crystal	space group	case	method	remark	magnetic moment [μB per atom]	measured
NbTi3O8	R-3m	at 2.5 GPa	DFT-PBEsol	-	0.1	-
MnFeGaO4	Imma	-	PBE+U	-	0.0	MnFeGaO4 (spinel, Fd-3m): saturation moment per atom 0.119 μB (quenched)
FeCo2Ni3	P2/m	-	DFT (LDA)	-	1.2	-
MnAl	Pm-3m	on the lattice of MnRh	DFT-PBE	-	0.9	-
VGeO4	Cmmm	on the lattice of MnGeO4	revPBE	-	0.2	-
ordered FeGa0.5Al0.5	P4/mmm	-	DFT-r2SCAN	-	1.0	-
Co5Pd3Ga2Ge2	Pmm2	at 4.5 GPa	RPBE	-	0.3	-
V3Mn3Sn2	P-6m2	-0.8% biaxial strain in the (0001) plane	DFT-PBEsol	-	0.5	-
rhombohedral BiFeO3	R3c	+2% uniaxial strain along [0001]	r²SCANh	-	0.0	BiFeO3 (perovskite): saturation moment per atom 0.01 μB (in a saturating field, 5 K, weak ferromagnetism of canted antiferromagnet, epitaxial film, SQUID magnetometry)
L10 FeNi	P4/mmm	-	WC	-	1.6	Fe0.5Ni0.5 (alloy, Fm-3m): saturation moment per atom 1.56 μB (single crystal, 300 K, disordered, volume magnetization)
CoPtPdNi	Pm	-1% biaxial strain in the (001) plane	DFT-PBEsol	-	0.8	-
MnFe4Pt2Ni3	Pm	+1% uniaxial strain along [010], other dimensions held	DFT-PBE	-	1.7	-
PdCoOTe	R3m	-	DFT-r2SCAN	-	0.7	-
K6IrCrF12	R-3m	-	rSCAN	-	0.1	-
FeIrMn2	Fm-3m	+1% uniaxial strain along [001], other dimensions held	DFT-PBE	-	1.8	-
Zr3VN	Cmcm	-	DFT-PBEsol	-	0.4	-
Mg6CdFeO8	P4/mmm	+0.5% biaxial strain in the (001) plane	DFT-PBE	-	0.3	-
BaNi2PAs	P4mm	spins alternating (001) planes	rVV10	-	0.0	-
Ag2Fe2Si2O7	Ama2	-	DFT-r2SCAN	-	0.0	-
fcc Ni	-	-	DFT-PBE	-	0.7	saturation moment per atom 0.616 μB
VO2	I41/amd	at 3 GPa	DFT-r2SCAN	-	0.3	-
CrPCl	-	two-dimensional crystal	DFT-PBEsol	-	0.7	-
Ba2RuTaO6	Fm-3m	-	DFT-PBEsol	-	0.1	-
Fe2Co2Pd3Ni	P2/m	-1.6% biaxial strain in the (001) plane	DFT-PBE	-	1.4	-
FeCoNi	P3m1	-	DFT (LDA)	-	1.4	Fe0.333Co0.333Ni0.333 (alloy, Fm-3m): saturation moment per atom 1.702 μB (5 K, SQUID magnetometry)
HfW2TiO8	P2/m	-	DFT-PBEsol	-	0.0	-
MgCo3V4O12	C2/m	-	PBE+U	-	0.1	-
Mn3Ni3Sn2	Pm	-	DFT-PBE	-	0.6	Ni1.5Mn1.5Sn (alloy, Fm-3m): saturation moment per atom 1 μB (3 K, SQUID M(H) extrapolated from 7 T to zero field)
BaSr2VO5	I4/mcm	-	DFT-r2SCAN	-	0.0	-
AlB2-type CrB2	-	at 8 GPa	DFT-PBEsol	-	0.3	-
V5GaC2	I4/mcm	-	DFT-PBE	-	0.0	-
CrFeCuIn	P4mm	at 2 GPa	DFT-PBEsol	not the ground state	1.2	-